compound; space group; system; functional; remark; computed band gap [eV]; measured
La2AsO2; I4/mmm; -; PBEsol; -; 0.00; -
GaB3N2P2; Amm2; under an applied pressure of 3 GPa; LDA; -; 0.00; -
shandite Co3Sn2S2; -; ISPIN = 1; PBE; -; 0.00; Co3Sn2S2 (R-3m): band gap 0 eV (metallic, no gap)
Li2NiW2O8; P-1; -1% biaxial strain in the (010) plane; PBE; -; 1.24; -
TiSi2O6; C222; at 4 GPa; r²SCAN; -; 4.74; -
2H-silicon carbide; P63mc; B4-type starting model; PBE; -; 2.31; band gap 3.3 eV (2H, 298 K, indirect, approximate)
ZrO2 (zirconia); P42/nmc; -; HSE03; -; 5.40; band gap 5.8 eV (tetragonal)
ScGaAl2S6; R3; -; GW (G0W0@PBEsol); -; 2.84; -
GeAs2S2Te2; I-4m2; -; LDA; -; 0.00; -
MgCoO2; Cm; -; PBEsol; "not the ground state; doubtful: the gap is so narrow that the bands may be crossed or inverted"; 0.04; -
wurtzite magnesium oxide; P63mc; +2.4% [0001] uniaxial strain; GW (G0W0@PBE); -; 5.73; unstrained MgO (phase not stated): band gap 7.8 eV (bulk value, approximate)
TiMoCN; R3m; in the unit cell of TiZrCN; r²SCAN; -; 0.00; -
InGaZnO4; R3m; +1.5% uniaxial strain along [1-100]; AM05; -; 1.13; unstrained InGaZnO4 (phase not stated): band gap 3.4 eV
HfTiN; Pm; -; PBEsol; -; 0.00; -
weberite-type Y3TaO7; C2221; -1% [010] uniaxial strain; HSE06@PBE; -; 5.50; -
HfSn2SiO8; Pmmm; (001)-plane biaxial strain: +2%; r²SCAN; -; 2.06; -